Computed values

PBE+D3(BJ) gives a two-dimensional (2D) nanosheet of CuSnO₂ (space group P4mm, no. 99) (number of layers: 3) a cleavage energy of 0.39 J/m2.

PBEsol predicts that the (101̄0) surface of ZrCe₂O₆ (space group P3̄m1, no. 164) (13.0-Å-thick slab) has a surface energy of 1.38 J/m2.

PBE gives Ge substituting for Al in wurtzite AlSb (space group P63mc) (5.56% Ge) (remark: doubtful) a net spin moment of the cell of 0.178 μB and a largest spin moment on one atom of 0.017 μB.

r2SCAN+D3(BJ) predicts that a two-dimensional (2D) nanosheet of ordered InSe₀.₅S₀.₅ (space group R3m, no. 160) (number of layers: 2) has a cleavage energy of 0.27 J/m2.

PBEsol predicts that chlorine incorporated on the sulfur sublattice (next to 4 Zn) in HgZn₃S₂Te₂ (space group P3m1, no. 156) (dopant: Cl, 12.5%) has a lattice constant a of 4.212 Å, a lattice constant c of 13.46 Å, a mean distance from the doped site to its 4 nearest neighbours of 2.810 Å and a change in volume per atom of 3.030 %.

PBE+D3(BJ) predicts that a sheet of InGaSSe (space group R3m) (4 layers) (remark: doubtful) has an ionization potential of 4.48 eV.

r2SCAN gives phosphorus incorporated on the carbon sublattice in zirconium sulfocarbide MAX phase (1/8 substitution) a substitution energy of 0.31 eV.

PBE+D3 gives a neutral silicon self-interstitial in zinc silicon nitride (ZnSiN₂) (space group P3m1, no. 156) (36-atom supercell, referenced to the pure elements) (remark: doubtful: it includes the strain energy of another functional's geometry) a formation energy of 4.10 eV.

CHGNet 0.3.0 (machine-learned potential) predicts that the (101) surface of Fe₂RbAs₂ (space group I4/mmm, no. 139) (10.7-Å-thick slab) has a surface energy of 0.53 J/m2.

PBE predicts that AgReO4 (space group I41/a) has a calculated widest gap near the Fermi level of 2.486 eV and a calculated gap between filled and empty levels of 2.486 eV.

PBEsol gives dhcp palladium a density of states within about 0.2 eV of the Fermi level of 2.142 states/eV per atom and a mean Fermi velocity of 2.377 10⁵ m/s.

PET-OMat-S (machine-learned potential) gives the neutral lithium interstitial in 3C-germanium carbide (supercell size: 54 atoms, chemical potential limit: C-rich) a formation energy of 0.71 eV.

rev-vdW-DF2 gives the (110) surface of β-thorium chloride (17.9-Å-thick slab) (remark: doubtful: it includes the strain energy of another functional's geometry) a surface energy of 0.40 J/m2.

PBE predicts that HfPbS₃ (space group Pnma, no. 62) has a volume of 24.8 Å³/atom. Experiment gives HfPbS3 (Pnma) a volume of 23.40 Å³/atom (diffraction).

HSE06@PBE predicts that the (112̄0) surface of ordered Ge₀.₂₅Si₀.₇₅ (space group R3m, no. 160) (hydrogen-terminated film, 7.8 Å thick) has a calculated smallest direct gap of 1.842 eV.

optB88-vdW gives Nb₂CN (space group Amm2, no. 38) a density of states within about 0.4 eV of the Fermi level of 0.504 states/eV per atom.

LDA gives a two-dimensional (2D) nanosheet of beta-anhydrous magnesium chloride (number of layers: 4) an electron affinity of 3.37 eV.

r2SCAN predicts that the (100) surface of AuSrSi₃ (space group I4mm, no. 107) (6.6-Å-thick slab) has a mean distance to the nearest neighbour of 2.646 Å, a distance between the film's outermost nuclei of 4.605 Å and a shortest distance between two atoms of 2.451 Å.

rev-vdW-DF2 gives a sheet of Sn2SbS2I3 (space group Cmc21) (1 layer) an electron effective mass of 0.30 m_e.

PBEsol predicts that the (112̄0) surface of FeCo (space group R3̄m, no. 166) (6.2-Å-thick slab) has a magnetic moment of 2.19 μB/atom.

rev-vdW-DF2 gives a sheet of MnFeCl4 (space group C2/m) (1 layer) a cleavage energy of 0.22 J/m2.

PBE gives the (11-20) surface of Cd3SSeTe (space group P3m1) (6.6 Å film) a mean distance to the nearest neighbour of 2.609 Å, a distance between the film's outermost nuclei of 5.167 Å and a shortest distance between two atoms of 2.494 Å.

LDA gives the (010) surface of AuSe (space group C2/m) (7.5 Å film) a work function of 5.34 eV.

PBEsol predicts that a neutral strontium self-interstitial in ordered Ba₀.₂Sr₀.₈ (space group R3̄m, no. 166) (35-atom supercell) has a largest shift of a host atom of 1.369 Å.